Within r²SCAN, tetragonal LaSb2O4Cl (space group P4/mmm, tetragonal) is found to have a mean atomic volume of 16.6 Å³ per atom.

Within PET-OMat-S (machine-learned potential), cubic Os3Si (space group Fm-3m, cubic) is found to have a mean atomic volume of 14.2 Å³ per atom.

Experimentally, LiCrO2 (R-3m) has a volume of 8.76 Å³/atom (diffraction). monoclinic lithium chromium oxide (space group C2/m, monoclinic) was studied in GGA-PBEsol, where its mean atomic volume equals 8.5 Å³ per atom.

tetragonal RbAgC2 (space group P42/mmc, tetragonal) was studied in GGA-PBEsol, where its mean atomic volume equals 26.6 Å³ per atom.

rhombohedral Ca4As2BrI (space group R-3m, rhombohedral) was studied in GGA-PBEsol, where its mean atomic volume equals 28.7 Å³ per atom.

orthorhombic Co5Al7 (space group Amm2, orthorhombic) was studied in MACE-MPA-0 (machine-learned potential), where its mean atomic volume equals 12.8 Å³ per atom.

Within PET-OMat-S (machine-learned potential), HfZr2VN4 (space group Cm) (+0.75% uniaxial strain along [100]) is found to have a mean atomic volume of 11.3 Å³ per atom.

Within SevenNet-l3i5 (machine-learned potential), tetragonal Ag2TlNbO4 (space group I-42m, tetragonal) is found to have a mean atomic volume of 17.6 Å³ per atom.

tetragonal Fe5Pt3 (space group I4/mmm, tetragonal) was studied in HSE, where its mean atomic volume equals 13.9 Å³ per atom.

cubic rhodium aluminide (space group P213, cubic) was studied in BEEF-vdW, where its mean atomic volume equals 14.2 Å³ per atom.

Within optPBE-vdW, rhombohedral Ni2CuSn4 (space group R-3m, rhombohedral) is found to have a mean atomic volume of 19.7 Å³ per atom.

Within MACE-MPA-0 (machine-learned potential), CuCrSnSe4 (space group Imma) is found to have a mean atomic volume of 22.4 Å³ per atom.

Sc2Ni2S7 (space group Fd-3m) was studied in GGA-PBEsol, where its mean atomic volume equals 16.9 Å³ per atom.

tetragonal Mg3WPd12 (space group P4/mmm, tetragonal) was studied in SevenNet-l3i5 (machine-learned potential), where its mean atomic volume equals 15.6 Å³ per atom.

Experimentally, Ba3Ge4 (Cmmm) at ambient pressure has a volume of 31.12 Å³/atom (diffraction). Within GGA-PBEsol, orthorhombic Ba3Ge4 (space group Immm, orthorhombic) (at 3 gigapascals) is found to have a mean atomic volume of 27.7 Å³ per atom.

Within r2SCAN+rVV10, orthorhombic Rh3NiAl6 (space group Amm2, orthorhombic) (at 12 gigapascals) is found to have a mean atomic volume of 12.6 Å³ per atom.